Task: estimate the DFT-LDA result for fluorite-type lanthanum dihydride.
Answer: volume 14.3 Å³ per atom
In experiments on LaH2 (Fm-3m), the volume is 15.09 Å³/atom (diffraction).

Q: What does PET-MAD-S 1.6 (machine-learned potential) give for ordered ZnGe$_{0.5}$Si$_{0.5}$N$_2$ (space group Pc, no. 7) (-3% biaxial strain parallel to (010))?
A: The volume is 10.4 Å³ per atom.

Q: What does r²SCAN give for ordered Sn$_{0.5}$Si$_{0.5}$O$_2$ (space group P2$_1$, no. 4)?
A: The volume is 17.8 Å³ per atom.

Task: estimate the PET-OMat-S (machine-learned potential) result for pyrite-type palladium disulfide.
Answer: volume 17.6 Å³ per atom
As measured, PdS2 (Pbca) has a volume of 18.99 Å³/atom (diffraction).

Task: estimate the PET-MAD-S 1.6+D3(BJ) (machine-learned potential) result for YTaBr$_2$Cl$_6$ (space group P1, no. 1) (ε_[001] = -0.5%, uniaxial).
Answer: volume 29.1 Å³ per atom

Q: What does GGA-PBE give for VNiSi (space group F-43m)?
A: The volume is 13.8 Å³ per atom.

Q: What does r²SCAN give for MgCdPbGeO6 (space group R3)?
A: The volume is 11.6 Å³ per atom.

Q: What does r²SCAN give for Heusler MnPd$_2$Ge?
A: The volume is 14.8 Å³ per atom.